Simulation summary

compound & space group & system & experiment & functional & remark & ω_max(Γ) [cm-1] \\
\hline
CoNiSn2 & Pnnm, orthorhombic & - & - & MACE-MPA-0 (machine-learned potential) & without LO-TO splitting & 225 \\
ZrO2 & P4_2/nmc, tetragonal & - & highest zone-centre phonon = 648 cm⁻¹ (tetragonal, powder, Raman spectroscopy) & vdW-DF-cx & without LO-TO splitting & 645 \\
tungstenite (WS2) & P6_3/mmc, hexagonal & uniaxial [11-20] strain of -2.25%, laterally clamped & WS2 (P63/mmc): highest zone-centre phonon = 438 cm⁻¹ (at 300 K, by infrared reflectance, on a pressed pellet) & rVV10 & without LO-TO splitting & 424 \\
wurtzite InN & P63mc & +1% biaxial strain in the (0001) plane & InN (F-43m): highest zone-centre phonon = 457 cm⁻¹ (film, Raman scattering) & PBEsol & without LO-TO splitting & 552 \\
Co2P & Fm-3m, cubic & (001) in-plane biaxial strain of +1.5% & - & PET-OMat-S (machine-learned potential) & without LO-TO splitting & 383 \\
ordered CoNiSi0.5Ge1.5 & Pm, monoclinic & - & - & MACE-MPA-0 (machine-learned potential) & without LO-TO splitting & 333 \\
BaZn2P2 & P-3m1, trigonal & - & - & PET-OMat-S (machine-learned potential) & without LO-TO splitting & 284 \\
Ga2Al2AsSb3 & R3m & -0.75% uniaxial strain along [0001] & - & PBEsol & without LO-TO splitting & 332 \\
CoTi & Pm-3m, cubic & constrained to the CoFe lattice & - & EAM (force field) & without LO-TO splitting & 389 \\
zincblende CdS & - & +3% biaxial (001) strain at constant perpendicular cell length & CdS (F-43m): highest zone-centre phonon = 246 cm⁻¹ (film, 4.1 nm, 100 K, in situ resonant Raman) & PBE & without LO-TO splitting & 193 \\
BiNbO4 & Cmmm, orthorhombic & - & BiNbO4 (Pnna): highest zone-centre phonon = 894 cm⁻¹ (powder, Raman scattering at room temperature) & PBEsol & without LO-TO splitting & 733 \\
In3SbP2 & I-4m2, tetragonal & - & In3SbP2 (alloy, F-43m): highest zone-centre phonon = 295 cm⁻¹ (film, room-temperature Raman scattering) & WC & without LO-TO splitting & 299 \\
Cs2YAsSe & P-6m2, hexagonal & uniaxial [11-20] strain of +0.8% & - & PBEsol & without LO-TO splitting & 224 \\
CoPtNi & P3m1, trigonal & - & - & EAM (force field) & without LO-TO splitting & 278 \\
CdZnGa4O8 & F-43m & - & - & SevenNet-l3i5 (machine-learned potential) & without LO-TO splitting & 702 \\
Li2CdSnS4 & I-42m & - & - & PBEsol+D3 & without LO-TO splitting & 441 \\
ordered Cd0.25Zn0.75O & P-4m2, tetragonal & - & - & PET-OMat-S (machine-learned potential) & without LO-TO splitting & 501 \\
diamond cubic Si & - & - & highest zone-centre phonon = 520 cm⁻¹ (diamond cubic, single crystal, micro-Raman) & SCAN & without LO-TO splitting & 525 \\
Hf2ZrS6 & Immm & - & - & MACE-MPA-0 (machine-learned potential) & without LO-TO splitting & 267 \\
Ga5PAs4 & I-4m2 & - & - & GFN1-xTB (tight binding) & without LO-TO splitting & 313 \\
Au2GeS3 & Imm2 & - & - & PET-OMat-S (machine-learned potential) & without LO-TO splitting & 328 \\
InGaAlP3 & P3m1 & - & - & GFN1-xTB (tight binding) & without LO-TO splitting & 389 \\
ordered Mg0.75Zn0.25O & Cmmm, orthorhombic & - & - & SevenNet-0 (machine-learned potential) & without LO-TO splitting & 547 \\
Heusler TiFe2Sn & Fm-3m, cubic & (001) in-plane biaxial strain of -1% & - & PET-OMAD-S (machine-learned potential) & without LO-TO splitting & 274 \\
TiZrS4 & P3m1 & +1.5% uniaxial strain along [11-20] & - & PET-MAD-S 1.6+D3(BJ) (machine-learned potential) & without LO-TO splitting & 376 \\
InGaO3 & R-3c, rhombohedral & - & - & PBE & without LO-TO splitting & 626 \\
ordered W0.5Mo0.5 & Cmmm, orthorhombic & - & - & PBE & without LO-TO splitting & 242 \\
Ga2NP & P3m1, trigonal & constrained to the Al2NP lattice & - & PBE & without LO-TO splitting & 575 \\
BiScO3 & P4mm & at 4 GPa & - & MACE-MPA-0 (machine-learned potential) & without LO-TO splitting & 600 \\
GdPd2P2 & I4/mmm, tetragonal & - & - & PET-OMat-S (machine-learned potential) & without LO-TO splitting & 424 \\
CsNa5S6 & Amm2, orthorhombic & - & - & PET-MAD-S 1.6 (machine-learned potential) & without LO-TO splitting & 483 \\
ordered Cd0.25Zn0.25Hg0.5Te & P-42m, tetragonal & uniaxial [001] strain of +2% & - & PBEsol & without LO-TO splitting & 168 \\